First-principles data

crystal	symmetry	case	experiment	method	remark	result
rock-salt SnTe	Fm$\bar{3}$m	-	longitudinal speed of sound = 3250 m/s, or 3.25 km/s (ultrasonic pulse echo), transverse speed of sound = 1838 m/s, Debye temperature = 140 K (cubic)	LDA	-	speed of sound (longitudinal, polycrystalline) 3.738 km/s; S-wave velocity of the polycrystalline material 2.200 km/s; Debye temperature (elastic) 233.4 K
cubic O$_3$PbTi	Pm$\bar{3}$m	-	-	GW (G₀W₀@PBE)	-	computed bandgap 3.04 eV
Ag$_2$Zr	I4/mmm	-	-	PET-OMAD-S (machine-learned potential)	-	formation energy -0.09 eV/atom
AuBiLi$_2$	F$\bar{4}$3m	at 2.5 GPa	-	rSCAN	-	computed bandgap 0.00 eV
fcc Cu	-	-	shear modulus = 48.3 GPa (fcc), Young's modulus = 130 GPa (fcc), C11 = 168.4 GPa (cubic, single crystal, 298 K), C12 = 122 GPa (cubic, 298 K), C44 = 75.5 GPa (fcc, single crystal, 298 K, adiabatic), Poisson's ratio = 0.355 (polycrystal, 99.9% purity)	PBE	doubtful	arithmetic mean of the Voigt and Reuss shear moduli 52.19 GPa; E$_{Hill}$ 139.5 GPa; stiffness matrix element C11 178.6 GPa; stiffness matrix element C12 124.5 GPa; stiffness matrix element C44 80.86 GPa; Poisson's ratio from the Hill-averaged bulk and shear moduli 0.337
AuCl$_3$In$_2$	P$\bar{3}$m1	-	-	r²SCAN+rVV10+SOC	-	V/N 26.9 Å³ per atom
TaTiW$_2$	Pmmm	-	-	PBEsol	-	formation energy -0.03 eV/atom
L12 AuCu$_3$	Pm$\bar{3}$m	-	formation enthalpy = -0.074 eV/atom (320 K)	LDA+SOC	-	formation energy -0.05 eV/atom
BrPZn$_2$	R3m	+2% biaxial strain in (0001), no Poisson relaxation	-	PET-MAD-S 1.6+D3(BJ) (machine-learned potential)	without LO-TO splitting	maximum zone-center phonon frequency (no LO-TO splitting) 372 1/cm
GeSi4C5	R3m	+1.5% biaxial strain in the (0001) plane	-	PBE	-	length of lattice vector a 3.172 Å; lattice parameter c 38.30 Å; crystallographic density D$_x$ 3.658 g/cm³; mean nearest-neighbour distance 1.911 Å; shortest Ge nearest-neighbour distance 1.960 Å; distance from germanium to the furthest atom in its first coordination sphere 2.006 Å
Cu$_3$Ni$_3$TiW	Pmm2	-	-	PET-OMat-S (machine-learned potential)	without LO-TO splitting	maximum zone-center phonon frequency (no LO-TO splitting) 261 1/cm
HfSSe	P3m1	[1$\bar{1}$00], [0001] shear strain component = +6.75%	-	GW (G₀W₀@PBE)	-	computed direct gap E$_g$,dir 2.230 eV
AgCrS$_2$	R3m	-	-	HSE03	-	net spin moment 0.75 μB/atom
B1 LaSe	-	-	a = 6.067 Å (fcc)	PBEsol	-	crystallographic density D$_x$ 6.635 g/cm³; mean nearest-neighbour distance 3.010 Å; length of lattice vector a 6.020 Å; mean La-site bond distance (CN = 6) 3.010 Å
ordered Cd$_{0.5}$Hg$_{0.5}$S	P3m1	-	-	SevenNet-l3i5 (machine-learned potential)	without LO-TO splitting	maximum zone-center phonon frequency (no LO-TO splitting) 271 1/cm
fcc HPd	-	+1.6% equibiaxial strain in (001)	-	AM05	-	near-Fermi-level density of states (DOS, window half-width ≈ 0.2 eV) 0.242 states/eV per atom; Fermi-surface average of v$_F$ 7.546 10⁵ m/s
MoReS$_4$	P$\bar{3}$m1	at 2 GPa	-	rev-vdW-DF2	-	near-Fermi-level density of states (DOS, window half-width ≈ 0.4 eV) 0.436 states/eV per atom
AsMn2SbO6	R3m	+1.5% biaxial strain in the (0001) plane	-	PBE	-	net spin moment 0.80 μB/atom
MgO$_5$SiSn	Amm2	uniaxial ε_[001] = +2.4%, ε$_⊥$ = 0	-	HSE06	-	computed bandgap 3.85 eV
ordered Ga$_{0.5}$Al$_{0.5}$N	P3m1	-0.5% equibiaxial strain in (0001)	-	PBE	-	length of lattice vector a 3.157 Å; lattice parameter c 20.60 Å; crystallographic density D$_x$ 4.660 g/cm³; mean nearest-neighbour distance 1.921 Å; shortest Ga nearest-neighbour distance 1.940 Å; distance from gallium to the furthest atom in its first coordination sphere 1.985 Å
ordered Hf$_{0.5}$Ti$_{0.5}$O$_2$	Cmmm	-	-	PBE+U	doubtful: it includes the strain energy of another functional's geometry	ΔE (vs. P4/mmm phase) -129.8 meV per atom
Cs$_2$Pt$_3$S$_2$Se$_2$	Fmm2	+2% equibiaxial strain in (001)	-	PBEsol	doubtful	CBM effective mass 1.03 m0
WMo3Te8	Pm	-0.5% uniaxial strain along [010]	-	PBE+D3(BJ)	-	V/N 24.3 Å³ per atom
ordered AlP$_{0.2}$As$_{0.8}$	I$\bar{4}$	-4.5% biaxial strain in (001), no Poisson relaxation	-	PBEsol	-	computed direct gap E$_g$,dir 1.385 eV